{"compound": "Na2CdGe2Se6", "space_group": "#9", "system": "on the r2SCAN+rVV10 structure", "method": "G₀W₀@r2SCAN, plus r2SCAN's shift by spin-orbit coupling", "calculated smallest direct gap [eV]": 2.96}
{"compound": "rock salt SrS", "system": "on the r2SCAN+rVV10 structure", "method": "an optimally tuned hybrid with spin-orbit coupling", "calculated Eg [eV]": 4.3, "measured": "band gap 4.1 eV (298 K)"}
{"compound": "orthorhombic CaZrO3", "space_group": "#62", "method": "B3LYP", "elastic tensor component C33 [GPa]": 270, "elastic tensor component C44 [GPa]": 84.8, "elastic tensor component C66 [GPa]": 93.8}
{"compound": "Cd4As2Br3", "space_group": "#205", "method": "DFT-HSE06", "lattice constant a [Å]": 12.863, "measured": "a = 12.625 Å (150 K, diffraction)"}
{"compound": "magnesite (MgCO3)", "space_group": "#167", "method": "BLYP", "static dielectric constant ε0": 7, "measured": "static permittivity 8.1 (291 K, at 200 kHz)"}
{"compound": "CsCl-type TlBr", "space_group": "#221", "method": "SCAN", "lattice constant a [Å]": 3.976, "measured": "a = 3.97 Å (cubic)"}
{"compound": "HoMnO3", "space_group": "#185", "method": "BLYP", "enthalpy of formation [eV per atom]": -2.8}
{"compound": "tetragonal ZrO2", "method": "HSEsol", "calculated Eg [eV]": 5.7, "measured": "band gap 5.8 eV (tetragonal)"}
{"compound": "KAg2PS4", "space_group": "#121", "method": "vdW-DF2", "cell volume per atom [Å^3/atom]": 25, "measured": "volume 22.56 Å³/atom (diffraction)"}
{"compound": "LuAg2", "space_group": "#139", "method": "r2SCAN+D3", "enthalpy of formation [eV per atom]": -0.3}
{"compound": "H-phase Ti2AlC", "method": "rev-vdW-DF2", "remark": "the same as without the splitting, since it is a metal in rev-vdW-DF2", "highest Γ-point phonon frequency including LO-TO splitting [cm-1]": 649}
{"compound": "alpha-Sm", "method": "revTPSS", "remark": "4f moments left out", "Sm spin moment [Bohr magnetons]": 0.00, "measured": "ordered moment 0.1 μB (rhombohedral, for Sm)"}